{"formula": "tetragonal CsKTe", "sg": "P4/nmm", "xc": "r2SCAN+rVV10", "max. principal κ_L (300 K, BTE, r2SCAN) [W/(m K)]": 0.96}
{"formula": "tetragonal AgCuAl2Te4", "sg": "I-4", "xc": "r2SCAN+rVV10", "max. principal κ_L (300 K, BTE, r2SCAN) [W/(m K)]": 4.18}
{"formula": "orthorhombic CuAuS", "sg": "Cmcm", "xc": "DFT-r2SCAN", "max. principal κ_L (300 K, BTE, r2SCAN) [W/(m K)]": 4.22}
{"formula": "trigonal Ba2MgH6", "sg": "P-3m1", "xc": "DFT-r2SCAN", "max. principal κ_L (300 K, BTE, r2SCAN) [W/(m K)]": 6.24}
{"formula": "ZrIrSb", "sg": "F-43m", "case": "temperature: 300", "lab value": "thermal conductivity = 9.5 W/(m K) (polycrystal, 97% dense, 300 K, laser flash)", "xc": "DFT-r2SCAN", "max. principal κ_L (300 K, BTE, r2SCAN) [W/(m K)]": 19.48, "κ_L (avg., isotopically pure, 300 K, r2SCAN-BTE) [W/(m K)]": 20.13, "τ_4ph⁻¹/τ_tot⁻¹ for heat-carrying modes (r2SCAN-BTE, T = 300 K) [%]": 6.0, "r2SCAN BTE mean free path Λ_50 at 50% thermal conductivity accumulation at 300 K [nm]": 49.1, "lattice thermal conductivity along the a axis at 300 K from the Boltzmann transport equation with r2SCAN [W/(m K)]": 19.48, "b-axis lattice thermal conductivity at 300 K from the Boltzmann transport equation with r2SCAN [W/(m K)]": 19.48}
{"formula": "tetragonal AgInGeSe4", "sg": "I-4", "xc": "r2SCAN+rVV10", "max. principal κ_L (300 K, BTE, r2SCAN) [W/(m K)]": 2.35}
{"formula": "4H-lead iodide", "sg": "P6_3mc", "xc": "r2SCAN+rVV10", "max. principal κ_L (300 K, BTE, r2SCAN) [W/(m K)]": 0.87}
{"formula": "Cu2SiTe3", "sg": "Cc", "xc": "r2SCAN+rVV10", "max. principal κ_L (300 K, BTE, r2SCAN) [W/(m K)]": 7.26, "increase in lattice thermal conductivity on isotopic purification at 300 K (dispersion-corrected r2SCAN) [%]": 1.6}
{"formula": "orthorhombic BaZn2O3", "sg": "Immm", "xc": "DFT-r2SCAN", "max. principal κ_L (300 K, BTE, r2SCAN) [W/(m K)]": 4.30, "r2SCAN lattice thermal conductivity for 50 nm grains normalized to the bulk value at 300 K [%]": 67}
{"formula": "chalcopyrite zinc silicon arsenide", "xc": "r2SCAN+rVV10", "max. principal κ_L (300 K, BTE, r2SCAN) [W/(m K)]": 23.69}
{"formula": "monoclinic TmCuMo2O8", "sg": "C2/c", "xc": "DFT-r2SCAN", "max. principal κ_L (300 K, BTE, r2SCAN) [W/(m K)]": 3.51, "lattice thermal conductivity enhancement on isotopic purification at 300 K (r2SCAN) [%]": 0.3}
{"formula": "Li2MgH4", "sg": "Pbam", "xc": "r2SCAN+rVV10", "max. principal κ_L (300 K, BTE, r2SCAN) [W/(m K)]": 9.48}
{"formula": "tetragonal SrTe2", "sg": "I4/mcm", "xc": "DFT-r2SCAN", "max. principal κ_L (300 K, BTE, r2SCAN) [W/(m K)]": 1.78}
{"formula": "orthorhombic RbGe3As3", "sg": "Pnma", "xc": "r2SCAN+rVV10", "max. principal κ_L (300 K, BTE, r2SCAN) [W/(m K)]": 5.69, "increase in lattice thermal conductivity on isotopic purification at 300 K (dispersion-corrected r2SCAN) [%]": 4.43}
{"formula": "cubic NaIn5S8", "sg": "F-43m", "xc": "r2SCAN+rVV10", "max. principal κ_L (300 K, BTE, r2SCAN) [W/(m K)]": 1.80, "lattice thermal conductivity relative to bulk for a grain size of 50 nm at 300 K (dispersion-corrected r2SCAN) [%]": 58.7}
{"formula": "monoclinic K2Mg2O3", "sg": "P2_1/c", "xc": "DFT-r2SCAN", "max. principal κ_L (300 K, BTE, r2SCAN) [W/(m K)]": 6.40}
{"formula": "cubic Mg3HgTe4", "sg": "P-43m", "xc": "DFT-r2SCAN", "max. principal κ_L (300 K, BTE, r2SCAN) [W/(m K)]": 2.50, "lattice thermal conductivity enhancement on isotopic purification at 300 K (r2SCAN) [%]": 2.1}
{"formula": "orthorhombic lithium metagermanate (Li2GeO3)", "sg": "Cmc2_1", "xc": "DFT-r2SCAN", "max. principal κ_L (300 K, BTE, r2SCAN) [W/(m K)]": 17.20, "lattice thermal conductivity enhancement on isotopic purification at 300 K (r2SCAN) [%]": 2.56}
{"formula": "cubic Al4Sb3As", "sg": "P-43m", "xc": "r2SCAN+rVV10", "max. principal κ_L (300 K, BTE, r2SCAN) [W/(m K)]": 43.72}
{"formula": "Mo2SeS3", "sg": "P3m1", "xc": "r2SCAN+rVV10", "max. principal κ_L (300 K, BTE, r2SCAN) [W/(m K)]": 81.78}
{"formula": "ZnInAsS", "sg": "R3m", "xc": "r2SCAN+rVV10", "max. principal κ_L (300 K, BTE, r2SCAN) [W/(m K)]": 8.72}
{"formula": "triclinic La4Se7S", "sg": "P1", "xc": "DFT-r2SCAN", "max. principal κ_L (300 K, BTE, r2SCAN) [W/(m K)]": 1.97}
{"formula": "double perovskite Sr2YSbO6", "xc": "DFT-r2SCAN", "max. principal κ_L (300 K, BTE, r2SCAN) [W/(m K)]": 3.59}
{"formula": "cubic Pb2Lu2O7", "sg": "Fd-3m", "xc": "DFT-r2SCAN", "max. principal κ_L (300 K, BTE, r2SCAN) [W/(m K)]": 2.72}